DFT results

With PBEsol, we obtain for monoclinic Ni2Zr3Ge4 (space group C2/m) a cell volume per atom of 16.1 Å³ per atom.

With r²SCAN+rVV10, we obtain for substitutional Ga on the Al site in cubic WCrFeAl (space group F-43m) (1 in 8) (remark: doubtful: the cells may be in different spin or electronic states, so their differences needn't come from the stated change) a density of states within about 0.4 eV of the Fermi energy of 0.686 states/eV per atom, a spin polarisation of the electronic states near the Fermi level of -71.12 % and a maximum site-projected spin moment of 1.417 μ_B.

With HSE06, we obtain for substitutional Cd on the Sn site (next to 3 Au and 1 Sb) in orthorhombic Au2Sn2Sb (space group Cmc21) (1 in 12) a density of states within about 0.4 eV of the Fermi energy of 0.323 states/eV per atom.

With PBEsol, we obtain for I substituting for S in V5S4 (space group I4/m) (1 in 12) a density of states within about 0.4 eV of the Fermi energy of 0.669 states/eV per atom.

Calculations on the monoclinic Nb2CoSi2(010) surface (space group C2/m) (5.5 Å film) with HSE06 (remark: doubtful: it includes the strain energy of another functional's geometry) yield a specific surface energy of 3.02 J/m2.

Calculations on the tetragonal CaRuSn(100) surface (space group P4/nmm) (11.3 Å film) with HSE06 yield a calculated band gap of 0.00 eV.

Calculations on hexagonal RhCo3 (space group P63/mmc) with PBEsol yield an a-axis length of 5.077 angstrom and a unit-cell parameter c of 4.057 angstrom.

With HSE06, we obtain for the tetragonal Cs2TlVSe4(100) surface (space group I-42m) (8.4 Å film) an electron affinity (EA) of 3.27 eV.

With PBEsol, we obtain for the monoclinic Mg2Cd3Te5(100) surface (space group C2) (5.1 Å film) an electron affinity (EA) of 4.00 eV.

Calculations on the orthorhombic Li2TlCl3(010) surface (space group Immm) (5.1 Å film) with vdW-DF-C09 yield an electron affinity (EA) of 2.36 eV.

Calculations on the monoclinic Cd2SeTe(010) surface (space group Cm) (4.5 Å film) with HSE06 yield a specific surface energy of 0.19 J/m2.

Calculations on substitutional Cl on the Te site (site 3 of 4) in trigonal BeZn3Te4 (space group P3m1) (1 in 16) with HSE06 (remark: doubtful) yield a net μ_spin per cell of 0.500 μ_B and a maximum site-projected spin moment of 0.051 μ_B.

Calculations on tetragonal Ni5SiAs (space group P4/mmm) with PBEsol yield a density of states within about 0.4 eV of the Fermi energy of 0.532 states/eV per atom.

Experimentally, AlOCl (orthorhombic) has a formation enthalpy of -793.3 kJ/mol (298 K). Calculations on orthorhombic AlOCl (aluminum oxychloride) (space group Pca21) with rVV10 yield an enthalpy of formation of -2.56 eV per atom.

With PBEsol, we obtain for orthorhombic Sn3Si6C (space group Imm2) a bulk modulus B of 80 GPa.

With MN15-L, we obtain for Sr2Rh4Ga3Sn (space group P-4m2) a density of states within about 0.4 eV of the Fermi energy of 0.438 states/eV per atom.

Calculations on the (100) surface of NaSr3Sb2H (space group Immm) (4.7 Å film) with r2SCAN yield a vertical distance between the film's topmost and bottommost nuclei of 6.879 angstrom and a shortest interatomic distance of 2.576 angstrom.

In the lab, MgZnO2 (alloy, P63mc) shows a band gap of 4.5 eV (film). Calculations on orthorhombic MgZnO2 (space group Pmma) with HSE12 yield a calculated lowest direct band-gap energy E_dir of 5.139 eV.

With PBEsol, we obtain for the monoclinic Ca2Pd6Sb(100) surface (space group C2/m) (9.5 Å film) a work function Φ of 3.90 eV.

With LDA+SOC, we obtain for substitutional Sn on the Sb site (next to 6 Zr) in trigonal HfZrBiSb (space group P-3m1) (1 in 8) a density of states within about 0.4 eV of the Fermi energy of 0.397 states/eV per atom.

Calculations on substitutional Co on the Fe site in rhombohedral Ca2LaFeO6 (space group R-3) (1 in 4) with PBEsol (remark: not the ground state) yield an energy of substitution of 1.85 eV.

With rVV10, we obtain for an isolated sheet of rhombohedral La2GeI2 (space group R-3m) (3 layers) an E_vac − E_VBM of 4.95 eV.

With r2SCAN, we obtain for a neutral Sn vacancy (site 3 of 3) in tetragonal La2Pd3InSn4 (space group P-4m2) (30-atom cell, from the pure elements) a formation enthalpy of 1.12 eV.

With WC, we obtain for substitutional Re on the Si site in hexagonal SiO2 (silica) (space group P6322) (25% Re) (remark: doubtful: differences from other cells or methods may come from unequal k-meshes, smearings or other settings) a maximum site-projected spin moment of 0.397 μ_B.

With PBEsol, we obtain for CoNi3Si4 (space group Pmc21) a cell volume per atom of 11.7 Å³ per atom.

With PBEsol, we obtain for the tetragonal Au2AgZn(110) surface (space group P4/mmm) (8.3 Å film) (remark: doubtful) a density of states within about 0.2 eV of the Fermi energy of 0.335 states/eV per atom.

Calculations on a neutral native H interstitial in orthorhombic BaHOCl (space group Pnma) (32-atom cell) with HSE06 yield a calculated widest band gap in the vicinity of the Fermi level of 5.441 eV, a calculated E_LUMO − E_HOMO of 0.774 eV, a net μ_spin per cell of 1 μ_B and a maximum site-projected spin moment of 0.065 μ_B.

Calculations on a neutral Mn vacancy (site 1 of 2) in cubic manganese(III) oxide (40-atom cell) with r2SCAN yield a net μ_spin per cell of 57 μ_B and a maximum site-projected spin moment of 3.470 μ_B.

Calculations on S substituting for N in Sr4N2HBr (space group R-3m) (1 in 8) with HSE06 (remark: doubtful) yield a net μ_spin per cell of 0.500 μ_B and a maximum site-projected spin moment of 0.018 μ_B.

With HSE06, we obtain for the tetragonal Ti2NbCN2(110) surface (space group I4/mmm) (8.6 Å film) a density of states within about 0.2 eV of the Fermi energy of 0.318 states/eV per atom.

Experiment gives AgCl (Fm-3m) an ionisation energy of 6 eV (photoemission threshold). With HSE06, we obtain for the (100) surface of AgCl (space group P42/mnm) (14.1 Å film) an E_vac − E_VBM of 6.84 eV.

With vdW-DF2, we obtain for trigonal AgCu8In3 (space group P3m1) a density of states within about 0.4 eV of the Fermi energy of 0.311 states/eV per atom.